Simulation summary

ordered Hf0.125Ti0.875Si (space group Pm) was studied in DFT-PBE (remark: doubtful: it includes the strain energy of another functional's geometry), where its formation energy equals -0.77 eV atom⁻¹.
Hf2ZrCN2 (space group I4/mmm) was studied in DFT-PBE, where its formation energy equals -1.52 eV atom⁻¹.
Ag4In7Bi (space group Amm2) was studied in PW91, where its formation energy equals -0.02 eV atom⁻¹.
Within DFT (r2SCAN), a nanosheet of ordered GeTe0.5Se0.5 (remark: doubtful: it includes the strain energy of another functional's geometry) is found to have a formation energy of -0.03 eV atom⁻¹.
Al4ZrTiO10 (space group Amm2) was studied in DFT (r2SCAN), where its formation energy equals -3.33 eV atom⁻¹.
Nb2CoCuSn2 (space group P3m1) was studied in DFT-PBEsol, where its formation energy equals -0.10 eV atom⁻¹.
Within DFT-PBEsol, ordered In0.25Ga0.75P0.25Sb0.75 (space group Pm) is found to have a formation energy of -0.10 eV atom⁻¹.
Within PET-OMat-S (machine-learned potential), ordered Al2.5In0.5GaN3As (space group Imm2) is found to have a formation energy of -0.60 eV atom⁻¹.
ordered In2.5Al0.5N2P (space group Cm) was studied in DFT-PBE, where its formation energy equals -0.06 eV atom⁻¹.
3R-MoSe2 was studied in PBE+D2 (remark: doubtful: it includes the strain energy of another functional's geometry), where its formation energy equals -0.66 eV atom⁻¹. When MoSe2 (P63/mmc) is measured, the formation enthalpy is -234.2 kJ/mol (powder, 298.15 K, fluorine-combustion calorimetry).
As2S3 (space group Pnma) was studied in PET-MAD-S 1.6+D3(BJ) (machine-learned potential), where its formation energy equals -0.20 eV atom⁻¹. Experimentally, As2S3 (orpiment, P21/c) has a formation enthalpy of -96.2 kJ/mol (298.15 K).
Within DFT-PBE, Ti7NbC4 (space group R3m) is found to have a formation energy of -0.68 eV atom⁻¹.
Within DFT (r2SCAN), Sn3PbSe4 (space group Pm-3m) is found to have a formation energy of -0.47 eV atom⁻¹.
Within PET-OMat-S (machine-learned potential), ScIn3Al2N6 (space group Cm) is found to have a formation energy of -0.68 eV atom⁻¹.
Within SCAN, SrPbNiWO6 (space group F-43m) is found to have a formation energy of -2.21 eV atom⁻¹.
Within DFT-PBE, HfTiN (space group Pmn21) (remark: doubtful: it includes the strain energy of another functional's geometry) is found to have a formation energy of -1.24 eV atom⁻¹.
Within DFT (LDA), Hf3Ru3BiAs2 (space group P3) is found to have a formation energy of -0.56 eV atom⁻¹.
Within WC, In5GaAs6 (space group Pm) (remark: doubtful: it includes the strain energy of another functional's geometry) is found to have a formation energy of -0.22 eV atom⁻¹.
Within DFT (LDA), CuAlPBr (space group R3m) (remark: doubtful: it includes the strain energy of another functional's geometry) is found to have a formation energy of -0.19 eV atom⁻¹.
Within PET-OMAD-S (machine-learned potential), ordered Si0.5Sn0.25Ge0.25 (space group P4/mmm) is found to have a formation energy of 0.30 eV atom⁻¹.
Within rev-vdW-DF2, orthorhombic SiP (space group Cmc2_1) is found to have a formation energy of -0.14 eV atom⁻¹. In the lab, SiP (Cmc21) shows a formation enthalpy of -62 kJ/mol (298 K, relative to white phosphorus).
ordered Ga0.5Al0.5P (space group P3m1) was studied in DFT-PBE, where its formation energy equals -0.52 eV atom⁻¹.
Within DFT-PBE, NbMo3Co8 (space group P-4m2) is found to have a formation energy of -0.02 eV atom⁻¹.
Nb6O3Si2C (space group C2) was studied in DFT (r2SCAN), where its formation energy equals -0.95 eV atom⁻¹.